First-principles data

[HSE06 hybrid DFT] tetragonal cadmium zinc oxide CdZn4O5 (I-4m2, no. 119): calculated band-gap energy = 1.86 eV
[GW (G0W0 from PBE)] hexagonal Ga2TeSe (P-6m2, no. 187), P = 2 GPa (remark: doubtful: the step to a band edge, which was taken from another method's bands, may not hold here): calculated band-gap energy = 0.71 eV; vs measured: GaTe0.5Se0.5 (alloy, monoclinic, C2/m): band gap = 1.8 eV (nanostructure, photoluminescence)